{"formula": "BaAg₂SnS₄", "sg": "I222, #23", "experiment": "volume 24.78 Å³/atom (diffraction)", "xc": "MS2", "average volume per atom [Å3/atom]": 25.4}
{"formula": "Pt₂B", "sg": "P6₃/mmc, #194", "xc": "vdW-DF3-opt2", "average volume per atom [Å3/atom]": 12.8}
{"formula": "half-Heusler TiCoSb", "sg": "F4̄3m, #216", "xc": "revPBE", "formation energy per atom [eV atom⁻¹]": -0.63}
{"formula": "cubic Laves phase LaAl₂", "sg": "Fd3̄m, #227", "xc": "r2SCAN", "average volume per atom [Å3/atom]": 22.4}
{"formula": "HgSO4", "sg": "Pmn21", "experiment": "volume 12.59 Å³/atom (diffraction)", "xc": "optB88-vdW", "average volume per atom [Å3/atom]": 13.1}
{"formula": "Pd₂Ga", "sg": "Pnma, #62", "experiment": "a = 5.483, b = 4.056, c = 7.786 Å (295 K, diffraction, on the paper's own axes)", "xc": "r2SCAN+rVV10", "cell length a [angstrom]": 5.498, "b-axis lattice constant [angstrom]": 4.046, "c [angstrom]": 7.769}
{"formula": "B1 RbI", "experiment": "shear modulus 5 GPa, Young's modulus 13 GPa (polycrystal, 298 K), Poisson's ratio 0.303 (rock salt, 298 K, Hill average of measured single-crystal constants, ultrasonic pulse), C11 25.6 GPa (single crystal, 298 K, adiabatic), C12 3.68 GPa (cubic, single crystal, 260 K)", "xc": "LAK", "modulus of elasticity in shear (isotropic) [GPa]": 6.18, "isotropic Young's modulus [GPa]": 16.1, "Poisson's ratio (polycrystalline average)": 0.303, "elastic stiffness constant C11 [GPa]": 34.3, "elastic stiffness constant C12 [GPa]": 3.3, "elastic stiffness constant C13 [GPa]": 3.3}
{"formula": "K₂Sn₂S₅", "sg": "C2/c, #15", "xc": "revPBE", "formation energy per atom [eV atom⁻¹]": -0.72}
{"formula": "neodymium orthoferrite (NdFeO₃)", "experiment": "volume 11.82 Å³/atom (293 K, diffraction)", "xc": "rVV10", "average volume per atom [Å3/atom]": 12.3}
{"formula": "CsSbS2", "sg": "P21/c", "experiment": "volume 32.64 Å³/atom (diffraction)", "xc": "AM05", "average volume per atom [Å3/atom]": 33.2}
{"formula": "NdVO4", "sg": "I41/amd", "xc": "MS2", "formation energy per atom [eV atom⁻¹]": -3.07}
{"formula": "C49 ZrSi₂", "experiment": "a = 3.72, b = 14.76, c = 3.67 Å (diffraction, on the paper's own axes)", "xc": "PBE", "cell length a [angstrom]": 3.703, "b-axis lattice constant [angstrom]": 14.795, "c [angstrom]": 3.679}
{"formula": "natrotantite (Na₂Ta₄O₁₁)", "xc": "PBE0", "formation energy per atom [eV atom⁻¹]": -2.86}
{"formula": "hexagonal CuS", "experiment": "formation enthalpy -53.1 kJ/mol (298 K)", "xc": "PBE0", "formation energy per atom [eV atom⁻¹]": -0.25}
{"formula": "NiWO4", "sg": "P2/c", "xc": "PBEsol", "remark": "the highest of several in any direction", "zone-centre longitudinal optic mode frequency [cm-1]": 820}
{"formula": "B33 HfPt", "sg": "Cmcm", "experiment": "HfPt (Pm-3m): volume 16.85 Å³/atom (diffraction)", "xc": "AM05", "average volume per atom [Å3/atom]": 18.2}
{"formula": "Rb₄Ge(P₂Se₆)₂", "sg": "Pca2₁, #29", "xc": "LAK", "formation energy per atom [eV atom⁻¹]": -0.64}
{"formula": "Ca₂Ge", "sg": "Pnma, #62", "case": "on the r2SCAN structure", "xc": "evGW0", "calculated smallest direct gap [eV]": 1.04}
{"formula": "body-centered cubic K", "experiment": "volume 71.77 Å³/atom (66 K, diffraction)", "xc": "HSE06+D3", "average volume per atom [Å3/atom]": 68.4}
{"formula": "CsGeI3", "sg": "R3m", "experiment": "a = 8.358, c = 10.61 Å (293 K, diffraction)", "xc": "BEEF-vdW", "cell length a [angstrom]": 8.664, "c [angstrom]": 11.216}
{"formula": "IrS₂", "sg": "Pnma, #62", "case": "on the r2SCAN structure", "experiment": "optical gap 0.9 eV (orthorhombic, polycrystal, p-type)", "xc": "mTASK", "calculated Eg [eV]": 0.87}
{"formula": "rutile MnF2", "sg": "P42/mnm", "case": "on the r2SCAN+U structure", "experiment": "electronic permittivity 2.25 (rutile, single crystal, along c, infrared reflectivity)", "xc": "r2SCAN+U with independent particles and G0W0's gap", "high-frequency dielectric constant ε∞": 2.15}
{"formula": "Cu₁₂Sb₄S₁₃ tetrahedrite", "xc": "OFR2", "net magnetic moment μ [μ_B/atom]": 0.00}
{"formula": "hcp Tb", "sg": "P63/mmc", "experiment": "shear modulus 22.75 GPa (hcp), Young's modulus 57.5 GPa (low reliability), Poisson's ratio 0.261 (polycrystal, 295 K), C11 69.2 GPa (hexagonal, single crystal, 298 K), C12 25 GPa (hexagonal, single crystal, 298 K), C13 21.8 GPa (hexagonal, single crystal, 298 K)", "xc": "LAK", "modulus of elasticity in shear (isotropic) [GPa]": 28.5, "isotropic Young's modulus [GPa]": 69.6, "Poisson's ratio (polycrystalline average)": 0.220, "elastic stiffness constant C11 [GPa]": 82.3, "elastic stiffness constant C12 [GPa]": 26.6, "elastic stiffness constant C13 [GPa]": 18.7}
{"formula": "KY(TeO₃)₂", "sg": "Pnma, #62", "case": "on the r2SCAN structure", "xc": "HISS", "calculated smallest direct gap [eV]": 4.70}
{"formula": "stephanite (Ag₅SbS₄)", "experiment": "band gap 1.6 eV (stephanite)", "xc": "r2SCAN+rVV10, corrected for spin-orbit coupling", "calculated Eg [eV]": 0.99}
{"formula": "Mg₂Cu", "sg": "Fddd, #70", "experiment": "formation enthalpy -28.8 kJ/mol (298 K)", "xc": "HSE06", "formation energy per atom [eV atom⁻¹]": -0.11}
{"formula": "URu₂Si₂", "sg": "I4/mmm, #139", "experiment": "highest zone-centre phonon 429.1 cm⁻¹ (body-centred tetragonal, single crystal, inelastic neutron scattering)", "xc": "rVV10", "remark": "without LO-TO splitting", "maximum zone-center phonon frequency (no LO-TO splitting) [cm-1]": 425}
{"formula": "NdAlGe", "sg": "I4₁md, #109", "xc": "vdW-DF2", "average volume per atom [Å3/atom]": 24.1}
{"formula": "chalcopyrite ZnGeAs₂", "sg": "I4̄2d, #122", "xc": "r2SCANh", "K0 [GPa]": 72}
{"formula": "Mn₂SiO₄", "sg": "Pnma, #62", "xc": "PBE0", "calculated smallest direct gap [eV]": 4.52}
{"formula": "Co3S4", "sg": "Fd-3m", "xc": "BLYP", "m_spin(Co) [μ_B]": 1.44}